First-principles data

According to r²SCAN, Sr₃GaGe₃ (strontium gallium germanide) in C2/m, monoclinic has a volume of 26.8 Å³ per atom.
In the lab, AgBiP2S6 (P-1) shows a band gap of 1.7 eV (powder, 295 K, diffuse reflectance). At the HSE level, AgBiP₂S₆ in P1̄, triclinic shows a calculated least direct gap of 2.14 eV and a calculated band gap with spin-orbit coupling of 1.56 eV.
At the r²SCAN level, the (111) surface of Co3Al2B2 in Cmmm (no spin) shows a surface energy of 1.86 J/m².
At the py-sc-fermi, on r2SCAN's energies with HSE06's band edges level, pseudowollastonite-type SrSiO₃ shows a Fermi level at 700 K, above the valence-band top of 1.83 eV and a log10 of the free holes per cm³ at 700 K of 8.5.
At the r²SCAN level, a (112̄0)-oriented surface of BaCa₆O(PO₄)₄ in R3̄m, rhombohedral shows an ionization potential of 3.78 eV.
At the an estimate of Ce³⁺'s light (PBEsol ΔSCF and a learned potential's force constants, scaled to measurement) level, BaSiO₃ in P2₁2₁2₁, orthorhombic shows an estimated energy of Ce³⁺'s 5d-4f emission of 3.39 eV.
According to the study of a defect in HSE06 (with r2SCAN's lattice and size correction), interstitial Ag (Agᵢ) in Ga₂MoO₆ (gallium molybdenum oxide) in P4₂/mnm, tetragonal has a defect's deepest level by HSE06, from the nearer band edge of 0.90 eV.
At the r2SCAN+rVV10 level, LiLaAs (lithium lanthanum arsenide) in P6̄m2, hexagonal shows a net magnetic moment of 0.31 μB per atom.
At the r²SCAN level, Y4GaGe3 in Pmm2 shows a density of 5.81 g/cm³, an energy above competing phases of 10 meV/atom, a cohesive energy of 4.81 eV/atom and a states at Fermi level of 0.52 per eV per atom.
According to r2SCAN+rVV10, Cu₂ZnSiTeS₃ in Cm, monoclinic has a calculated band gap of 1.18 eV.
According to r2SCAN+rVV10, ZnGaPS in Pmm2 has a bulk modulus of 82 GPa.
At the derived from HSE06, and from the study of doping limits (r2SCAN, against HSE06's band edges) level, GaAl2P3 in Cc shows a span between the two doping limits of 3.06 eV.